[PBEsol] In4NPAs2 (P3m1): bulk modulus = 66 GPa
[rVV10] PtSn2Se6 (R-3, rhombohedral): bulk modulus = 38 GPa
[PBEsol] Sc6N3SO2 (C2/m, monoclinic): bulk modulus = 176 GPa
[BEEF-vdW] Ta3PtN (Pm-3m, cubic): bulk modulus = 253 GPa
[PET-OMAD-S (machine-learned potential)] BaAgAuSe2 (Cmme, orthorhombic): bulk modulus = 51 GPa
[PBEsol] InGa2AlSb4 (I-4, tetragonal): bulk modulus = 50 GPa
[EAM (force field)] FePt5 (Cmmm, orthorhombic): bulk modulus = 282 GPa
[rigid-ion Morse (force field)] ScAlO3 (P21/m, monoclinic): bulk modulus = 165 GPa [measured: ScAlO3 (Pnma): bulk modulus = 218 GPa (isothermal equation of state from diffraction to 5.2 GPa)]
[PET-OMat-S+D3(BJ) (machine-learned potential)] CsMg3ZnPAs2 (Pmm2, orthorhombic) (remark: doubtful: the cell is unstable against strain in DFT): bulk modulus = 34 GPa
[PBEsol] InAlN2 (Pmm2): bulk modulus = 166 GPa
[HISS] BaSr2Zn3O6 (C2): bulk modulus = 103 GPa
[PBEsol] Ta4SbC2As (P-6m2, hexagonal): bulk modulus = 215 GPa